First-principles data

Calculations on Mn2FeIn (space group F-43m) with PBEsol (remark: not the ground state) yield a N(E) within ~0.2 eV of EF of 0.959 states/eV per atom, a mean Fermi velocity ⟨vF⟩ of 1.578 10⁵ m/s, a degree of spin polarisation around EF of 31.44 %, a G_VRH of 20.89 GPa, an aggregate Young's modulus Y (VRH) of 60.04 GPa and a stiffness matrix element C11 of 160.6 GPa.
With HSE06, we obtain for AuSn (space group I4/mmm) a N(E) within ~0.4 eV of EF of 0.405 states/eV per atom.
With r2SCAN, we obtain for rhombohedral perovskite KNbO3 (remark: without LO-TO splitting) a highest phonon wavenumber at q = 0 (without LO–TO splitting) of 592 1/cm. Experiment gives KNbO3 (R3m) a highest zone-centre phonon of 600 cm⁻¹ (A1(TO) frequency).
Calculations on Rb3K3OTe2 (space group Fmm2) with SevenNet-0 (machine-learned potential) yield an E_form of -1.0 eV atom⁻¹.
Calculations on Sc3In3GaN7 (space group R3m) with r2SCAN yield a static relative permittivity of 50.
Calculations on ZrV4Mo (space group F-43m) with HSE06 yield a lowest zone-centre optic mode frequency (negative when imaginary) of 183.7 1/cm.
Calculations on TeSeO6 (space group Pnn2) with TPSSh yield a calculated bandgap energy of 2.4 eV.
Calculations on Ga2AlBAs4 (space group I-42m) (cell parameters taken from Ga2AlBP4) with DD-r2SCANH yield a calculated bandgap energy of 1.6 eV.